OsRe₄WC₄ [P6̄m2] | r²SCAN | cell volume per atom 10.9 Å3/atom
RuGaO₃ [P2/c] | r²SCAN | cell volume per atom 10.1 Å3/atom
ordered Hg₀.₅Zn₀.₅F₂ [I4₁/a] | r²SCAN | cell volume per atom 13.1 Å3/atom
PtSnO₆C [Pmn2₁] | r2SCAN+rVV10 | cell volume per atom 12.0 Å3/atom
AlCo₃U₂ [R3̄m] | r²SCAN | cell volume per atom 14.6 Å3/atom
TiPd₂TlO₅ [Pmma] | r²SCAN | cell volume per atom 12.7 Å3/atom
Co₂MnW [F4̄3m] | r²SCAN | cell volume per atom 12.6 Å3/atom
Cu₂S [P4₃2₁2] | r²SCAN | cell volume per atom 14.5 Å3/atom; vs lab value: volume 15.02 Å³/atom (diffraction)